Calculated properties

IrPtGe2Si2 (space group R-3m) was studied in r²SCAN, where its average volume per atom equals 16.6 Å^3/atom.
Zr2ZnN (space group Cmcm) was studied in N12, where its formation enthalpy equals -1.02 eV per atom.
Within HSE06, Al4Ga2N3P3 (space group Cm, No. 8) (-2% isotropic strain within the (100) plane) is found to have a calculated band gap of 0.93 eV.
TiZnN2 (space group I41/amd, No. 141) was studied in GGA-PBEsol, where its formation enthalpy equals -0.86 eV per atom.
In the lab, unstrained CaMnSb2 (SrZnSb2 type, Pnma) shows a density of 5.43 g/cm³ (single crystal, X-ray density, X-ray diffraction). CaMnSb2 (space group P4/nmm) (-1.5% biaxial strain in the (001) plane) was studied in r²SCAN, where its lattice parameter a equals 4.271 Å, its unit-cell edge length c equals 11.24 Å, its ρ equals 5.482 g/cm3, its mean NN distance equals 2.951 Å, its shortest Sb–neighbor distance in the first coordination shell equals 2.745 Å and its largest Sb–ligand distance in the first coordination shell equals 3.294 Å.
Within GGA-PBEsol, Al7NP3As3 (space group R3m, No. 160) (using the Ga7NP3As3 cell parameters) (remark: doubtful: the gap is so narrow that the bands may be inverted) is found to have a harmonic mean of the directional hole effective masses of 0.310 m₀.
In experiments on unstrained MoB (I41/amd), the volume is 10.23 Å³/atom (diffraction). β-MoB (space group Cmcm, No. 63) (-0.5% isotropic strain within the (100) plane) was studied in HSE06, where its average volume per atom equals 10.1 Å^3/atom.
LiCu2F6 (space group P321) was studied in r²SCAN, where its average volume per atom equals 10.3 Å^3/atom.
C12H10Cl2CdN2O4 (space group P-1, No. 2) was studied in HSE06+D3(BJ), where its formation enthalpy equals -0.42 eV per atom.
CdPbSn2Te4 (space group Cmmm, No. 65) was studied in vdW-DF-cx, where its average volume per atom equals 31.3 Å^3/atom.
Y2Se3 (space group P-3m1, No. 164) ([1-100], [0001] shear strain component = +1.5%) was studied in HISS, where its calculated band gap equals 2.14 eV.
NbTaK2O6 (space group Cm, No. 8) (ε_[001] = -1%, uniaxial) was studied in GGA-PBEsol (remark: doubtful: two programs disagree under PBEsol), where its harmonic mean of the directional hole effective masses equals 1.541 m₀ and its σ (uniaxial, tension positive) equals -2.629 GPa.
Within GGA-PBEsol, Au2Ca5 (space group C2/c, No. 15) is found to have a DOS within ~0.4 eV of EF of 0.829 states/eV per atom.
Within r²SCAN, MoHf7 (space group P4/mmm, No. 123) is found to have a formation enthalpy of 0.15 eV per atom.
Within GGA-PBEsol, Zn3Hg2Te5 (space group I-4m2, No. 119) (+3% isotropic strain within the (001) plane) is found to have a calculated band gap of 0.15 eV.
Within SOGGA, ZnSnPb2S4 (space group P4/mmm, No. 123) is found to have a formation enthalpy of -0.41 eV per atom.